Li2AgAuTiS4 in I222 / PBEsol+DMFT / calculated bandgap 1.26 eV
RuLaBa₂O₆ in P1̄, at 8 GPa / B3PW91 (remark: not the ground state) / net magnetization 0.30 Bohr magnetons per atom
SiGe₇O₁₆ in P1 / PBEsol / highest Γ-point phonon frequency of the simulation cell 1068 cm⁻¹ / enthalpy of mixing ΔH_mix from the C2/c end members SiO₂ and GeO₂ 3.696 meV atom⁻¹
IrNi₃La₄ in Pm / PBEsol / speed of sound (longitudinal, polycrystalline) 2.608 km s⁻¹ / aggregate shear-wave velocity V_S 1.118 km s⁻¹ / Debye temperature from elastic constants 127.4 K
AgGeBi in P3m1 / PET-OMat-S (machine-learned potential) (remark: without LO-TO splitting) / maximum zone-center phonon frequency (no LO-TO splitting) 164 cm⁻¹
Cu2GaBSe4 in I-4 / PBEsol / CBM effective mass 0.10 mₑ
Co₃PtRu₂Ta₂ in C2/m / r²SCAN+SOC / density of electronic states g(E) within roughly 0.2 eV on either side of the Fermi level 0.801 states/eV per atom
HfZrMoRh in P4mm / N12-SX / calculated bandgap 0.00 eV
NbHfO₄ in I4̄m2, at 8 GPa / HSE03 / calculated bandgap 0.00 eV
CaNaP in P6̄2m / r2SCAN / calculated E_g (direct) 1.752 eV
MnPt in R3̄m / r²SCAN+rVV10 (remark: not the ground state; doubtful) / calculated bandgap 0.00 eV [measured: MnPt (P4/mmm): band gap 0 eV (metallic, no gap)]
ZnPb₂I₆ in P3̄1m / r²SCAN+D3(BJ) / cell volume per atom 40.1 Å3/atom
MgCaBa in I4mm, +1% biaxial strain in the (110) plane / PBEsol / density of electronic states g(E) within roughly 0.2 eV on either side of the Fermi level 1.077 states/eV per atom / mean Fermi speed 3.221 10⁵ m/s / energy relative to the unstrained structure 1.084 meV atom⁻¹ / ⟨σ_∥⟩ (tension positive) 0.392 GPa
AuSiAs in R3m / optB88-vdW (remark: without LO-TO splitting) / maximum zone-center phonon frequency (no LO-TO splitting) 472 cm⁻¹
Al₆P₅As in P4̄m2, +0.8% uniaxial strain along [001] / PBEsol (remark: without LO-TO splitting) / maximum zone-center phonon frequency (no LO-TO splitting) 472 cm⁻¹
ScZrY₂P₂ in Immm, -0.8% biaxial strain in the (001) plane / r2SCAN / calculated bandgap 0.00 eV